Computed values

compound; symmetry; case; theory; remark; result; observed
TlAlSe2; I4/mcm; +0.75% biaxial strain in the (100) plane; PBEsol; -; "lattice constant c 6.378 Å; density 6.340 g/cm³; mean distance to the nearest neighbour 2.618 Å; shortest distance from Se to its first shell of neighbours 2.427 Å; longest distance from Se to its first shell of neighbours 2.427 Å; strain normal to the (100) plane -0.560 %"; unstrained TlAlSe2 (I4/mcm): a = 8.131, c = 6.325 Å
hcp titanium; -; (10-10) biaxial strain, ε = -2.4%; LDA; -; "lattice constant c 4.418 Å; density 5.049 g/cm³; mean distance to the nearest neighbour 2.717 Å; shortest distance from Ti to its first shell of neighbours 2.717 Å; longest distance from Ti to its first shell of neighbours 2.908 Å; strain normal to the (10-10) plane 2.800 %"; "unstrained Ti (α (hcp), P63/mmc): a = 2.95, c = 4.681 Å (XRD); unstrained Ti (α, hexagonal close-packed, P63/mmc): density 4.51 g/cm³ (298 K)"
hcp cadmium metal; -; (10-10) biaxial strain, ε = -1.5%; PBEsol; -; "lattice constant c 5.551 Å; density 9.008 g/cm³; mean distance to the nearest neighbour 2.897 Å; shortest distance from Cd to its first shell of neighbours 2.897 Å; longest distance from Cd to its first shell of neighbours 3.290 Å; strain normal to the (10-10) plane 1.211 %"; "unstrained Cd (distorted hexagonal, P63/mmc): density 8.65 g/cm³; unstrained Cd (hcp, P63/mmc): a = 2.98, c = 5.62 Å (298 K)"
ordered Sc0.75Al0.25N; R-3m; (10-10) biaxial strain, ε = +1.5%; PBEsol; -; "lattice constant c 30.61 Å; density 4.238 g/cm³; mean distance to the nearest neighbour 2.165 Å; shortest distance from Al to its first shell of neighbours 2.088 Å; longest distance from Al to its first shell of neighbours 2.149 Å; strain normal to the (10-10) plane -0.745 %"; -
Hg3SSeTe; P3m1; -; PBE; doubtful; lattice constant c 10.95 Å; -
VZn2Al; P4/mmm; -1% biaxial strain in the (100) plane; PBE; -; "lattice constant c 3.856 Å; density 6.214 g/cm³; mean distance to the nearest neighbour 2.689 Å; shortest distance from V to its first shell of neighbours 2.689 Å; longest distance from V to its first shell of neighbours 2.719 Å; strain normal to the (100) plane 0.680 %"; -
Sr4SSe3; R-3m; +0.5% uniaxial strain along [11-20]; PBE; -; "lattice constant c 43.19 Å; density 4.222 g/cm³; mean distance to the nearest neighbour 3.110 Å; shortest distance from Sr to its first shell of neighbours 3.066 Å; longest distance from Sr to its first shell of neighbours 3.143 Å; mean transverse strain -0.128 %"; -
In4PBi3; Amm2; -; LDA; -; "lattice constant c 8.840 Å; density 8.825 g/cm³; mean distance to the nearest neighbour 2.865 Å; shortest distance from P to its first shell of neighbours 2.675 Å"; -
Cd3STe2; I-4m2; (100) biaxial strain, ε = -1%; PBE; -; "lattice constant c 18.77 Å; density 5.415 g/cm³; mean distance to the nearest neighbour 2.715 Å; shortest distance from S to its first shell of neighbours 2.608 Å; longest distance from S to its first shell of neighbours 2.622 Å; strain normal to the (100) plane 0.905 %"; -
gold monobromide; P4_2/ncm; ε_[100] = +1%, uniaxial; PBE+D3(BJ); -; "lattice constant c 12.30 Å; density 8.409 g/cm³; mean distance to the nearest neighbour 2.483 Å; shortest distance from Br to its first shell of neighbours 2.483 Å; longest distance from Br to its first shell of neighbours 2.483 Å; mean transverse strain -0.404 %"; "unstrained AuBr (P42/ncm): a = 4.296, c = 12.146 Å (diffraction); unstrained AuBr (tetragonal): density 8.2 g/cm³ (298 K)"
Cd2MgS3; P6_3mc; (10-10) biaxial strain, ε = +2%; r²SCAN; -; "lattice constant c 20.44 Å; density 3.833 g/cm³; mean distance to the nearest neighbour 2.510 Å; shortest distance from S to its first shell of neighbours 2.471 Å; longest distance from S to its first shell of neighbours 2.572 Å; strain normal to the (10-10) plane -2.190 %"; -
silver cobaltite; R-3m; -; PBEsol; doubtful; "lattice constant c 18.30 Å; mean distance from the Ag site to its 6 nearest neighbours 2.629 Å"; a = 2.873, c = 18.336 Å (3-layer polytype, powder)
zirconium mononitride; P6_3/mmc; (10-10) biaxial strain, ε = +2.25%; PBE; -; "lattice constant c 5.619 Å; density 6.971 g/cm³; mean distance to the nearest neighbour 2.292 Å; shortest distance from N to its first shell of neighbours 2.292 Å; longest distance from N to its first shell of neighbours 2.343 Å; strain normal to the (10-10) plane -1.213 %"; unstrained ZrN (rocksalt, Fm-3m): density 7.3 g/cm³ (X-ray density)
tetragonal BaTiO3; P4mm; -; r²SCAN; doubtful; "lattice constant c 4.083 Å; shortest distance from O to its first shell of neighbours 1.845 Å; longest distance from O to its first shell of neighbours 2.238 Å"; a = 3.992, c = 4.036 Å (ferroelectric tetragonal perovskite, 300 K)
Y3AlO6; R3; -1.2% uniaxial strain along [11-20]; PBEsol; -; "lattice constant c 14.23 Å; density 5.200 g/cm³; mean distance to the nearest neighbour 2.026 Å; shortest distance from Y to its first shell of neighbours 2.157 Å; longest distance from Y to its first shell of neighbours 2.378 Å; mean transverse strain 0.450 %"; -
ordered Sn0.75Si0.25O2; R-3; (10-10) biaxial strain, ε = -3%; PBE; -; "lattice constant c 8.649 Å; density 7.062 g/cm³; mean distance to the nearest neighbour 1.903 Å; shortest distance from Si to its first shell of neighbours 1.793 Å; longest distance from Si to its first shell of neighbours 1.867 Å; strain normal to the (10-10) plane 2.170 %"; -
Ge3N4; P31c; +2% biaxial strain in the (10-10) plane; PBEsol; -; "lattice constant c 6.071 Å; density 5.085 g/cm³; mean distance to the nearest neighbour 1.848 Å; shortest distance from N to its first shell of neighbours 1.837 Å; longest distance from N to its first shell of neighbours 1.872 Å; strain normal to the (10-10) plane -1.489 %"; unstrained Ge3N4 (α, P31c): a = 8.202, c = 5.941 Å, density 5.25 g/cm³
lutetium orthotantalate; P-4m2; -; PBEsol; doubtful; lattice constant c 5.293 Å; -
ordered Ta0.5Nb0.5N; P-6m2; ε_[11-20] = +3%, uniaxial; PBEsol; -; "lattice constant c 11.41 Å; density 11.58 g/cm³; mean distance to the nearest neighbour 2.203 Å; shortest distance from Ta to its first shell of neighbours 2.199 Å; longest distance from Ta to its first shell of neighbours 2.238 Å; mean transverse strain -0.655 %"; -
bismuth trisulfide; R-3m; ε_[11-20] = -1%, uniaxial; PBE+D3(BJ); -; "lattice constant c 27.46 Å; density 6.743 g/cm³; mean distance to the nearest neighbour 2.772 Å; shortest distance from S to its first shell of neighbours 2.725 Å; longest distance from S to its first shell of neighbours 2.963 Å; mean transverse strain 0.327 %"; unstrained Bi2S3 (bismuthinite, Pnma): density 6.8 g/cm³
SnRbCsF6; P3m1; (10-10) biaxial strain, ε = +2%; PBEsol; -; "lattice constant c 5.007 Å; density 4.505 g/cm³; mean distance to the nearest neighbour 2.217 Å; shortest distance from Sn to its first shell of neighbours 1.989 Å; longest distance from Sn to its first shell of neighbours 1.996 Å; strain normal to the (10-10) plane -1.583 %"; -
Mg2ZnO3; I4/mmm; -0.8% uniaxial strain along [100]; PBEsol; -; "lattice constant c 12.71 Å; density 4.748 g/cm³; mean distance to the nearest neighbour 2.108 Å; shortest distance from O to its first shell of neighbours 2.105 Å; longest distance from O to its first shell of neighbours 2.139 Å; mean transverse strain 0.185 %"; -
hcp elemental silver; -; (11-20) biaxial strain, ε = -1.5%; r²SCAN; doubtful: the k-mesh, or the interpolation on it, may be too coarse; "lattice constant c 4.665 Å; mean distance to the nearest neighbour 2.872 Å; shortest distance from Ag to its first shell of neighbours 2.872 Å; longest distance from Ag to its first shell of neighbours 2.961 Å"; unstrained Ag (2H, P63/mmc): c = 4.8 Å
HfTi2Nb2N5; R-3m; +1.2% uniaxial strain along [11-20]; PBEsol; -; "lattice constant c 37.52 Å; density 8.576 g/cm³; mean distance to the nearest neighbour 2.147 Å; shortest distance from Hf to its first shell of neighbours 2.204 Å; longest distance from Hf to its first shell of neighbours 2.213 Å; mean transverse strain -0.323 %"; -
TiSnPb2O6; P4mm; ε_[100] = -2%, uniaxial; PBEsol; -; "lattice constant c 4.227 Å; density 8.577 g/cm³; mean distance to the nearest neighbour 2.044 Å; shortest distance from O to its first shell of neighbours 1.760 Å; longest distance from O to its first shell of neighbours 2.205 Å; mean transverse strain 0.771 %"; -
Cu3PTe4; I-42m; (100) biaxial strain, ε = -2%; r²SCAN; -; "lattice constant c 11.42 Å; density 6.042 g/cm³; mean distance to the nearest neighbour 2.526 Å; shortest distance from Te to its first shell of neighbours 2.514 Å; longest distance from Te to its first shell of neighbours 2.571 Å; strain normal to the (100) plane 2.332 %"; -
Ni2Pt3Co2Ru; P4mm; -; PBEsol; doubtful; lattice constant c 14.43 Å; -
Eu2OTe; R-3m; ε_[11-20] = +1.6%, uniaxial; PBE; -; "lattice constant c 20.76 Å; density 7.677 g/cm³; mean distance to the nearest neighbour 2.747 Å; shortest distance from O to its first shell of neighbours 2.612 Å; longest distance from O to its first shell of neighbours 2.700 Å; mean transverse strain -0.540 %"; -
ordered PbGe0.5Sn0.5; P3m1; -; PBE; doubtful; lattice constant c 15.74 Å; -
cadmium(II) chloride; P-4m2; -; PBE+D3(BJ); doubtful; lattice constant c 5.200 Å; -
Ga2AlPAs2; I-4m2; +1.5% uniaxial strain along [100]; PBEsol; -; "lattice constant c 16.67 Å; density 4.361 g/cm³; mean distance to the nearest neighbour 2.415 Å; shortest distance from P to its first shell of neighbours 2.381 Å; longest distance from P to its first shell of neighbours 2.394 Å; mean transverse strain -0.357 %"; -
AuK5As2; P6_3/mmc; (10-10) biaxial strain, ε = +1.6%; PBEsol; -; "lattice constant c 19.46 Å; density 3.274 g/cm³; mean distance to the nearest neighbour 3.000 Å; shortest distance from As to its first shell of neighbours 2.485 Å; longest distance from As to its first shell of neighbours 2.485 Å; strain normal to the (10-10) plane -0.929 %"; unstrained AuK5As2 (P63/mmc): a = 5.73, c = 19.216 Å (single crystal, single-crystal X-ray diffraction)